Computed values

At the DFT-PBEsol level, PbSnSeTe in P4/mmm (+3.6% shear strain between [110] and [001]) shows a computed bandgap of 0.00 eV. At the DFT-PBEsol level, SnZrPb2O6 in P4/mmm, no. 123 (at 4 GPa) shows a computed bandgap of 2.34 eV. At the vdW-DF-C09 level, SnGe in Imm2, no. 44 (+1% biaxial strain parallel to (001)) shows a computed bandgap of 0.00 eV. At the rev-vdW-DF2 level, Pb3GeO4 in Cm (on the lattice of Sn3GeO4) shows a computed bandgap of 1.45 eV. According to DFT-PBE, Zn3CdO4 in Pm, no. 6 (same cell size and shape as MgZn3O4) has a computed bandgap of 0.38 eV. When Zn3CdO4 (alloy, P63mc) is measured, the band gap is 2.46 eV (film, near-band-edge luminescence). According to HSE06@PBE, Al8P2As3Sb3 in P3m1 (+2.4% uniaxial strain along [0001], other dimensions held) has a computed bandgap of 0.89 eV. At the GW (G0W0@PBE) level, SnSi3 in R3m shows a computed bandgap of 0.65 eV. At the revPBE level, Ti2NbN3 in C2/m (+2.4% shear strain between [010] and [100]) shows a computed bandgap of 0.00 eV. According to revPBE, Ir2GeSi in Pmn21, no. 31 has a computed bandgap of 0.00 eV. At the GW (G0W0@PBE) level, InBN2 in R3m, no. 160 (at 10 GPa) shows a computed bandgap of 1.69 eV. According to rev-vdW-DF2, Sc2YN3 in C2/m, no. 12 (+1% biaxial strain parallel to (100)) has a computed bandgap of 0.00 eV. According to DFT-PBE, LuNaSSe in I41md (+1.5% uniaxial strain along [110], other dimensions held) has a computed bandgap of 1.99 eV. At the hybrid DFT (HSE06) level, SiSn in P-6m2, no. 187 (remark: doubtful: the step to a band edge, which was taken from another method's bands, may not hold here) shows a computed bandgap of 0.56 eV. At the PBE+D3(BJ) level, beta-BiI shows a computed bandgap of 0.57 eV. Measurements on BiI (C2/m) find a band gap of 0.12 eV (at 316 K, by angle-resolved photoemission, on a single crystal). At the DFT-PBE level, ZnCdMg2Se4 in P4mm, no. 99 (remark: doubtful: the gap is so narrow that the bands may be crossed or inverted) shows a computed bandgap of 0.05 eV. At the HSE06@PBE level, GaInS2 in P-6m2, no. 187 (same cell size and shape as InGaSe2) shows a computed bandgap of 1.17 eV.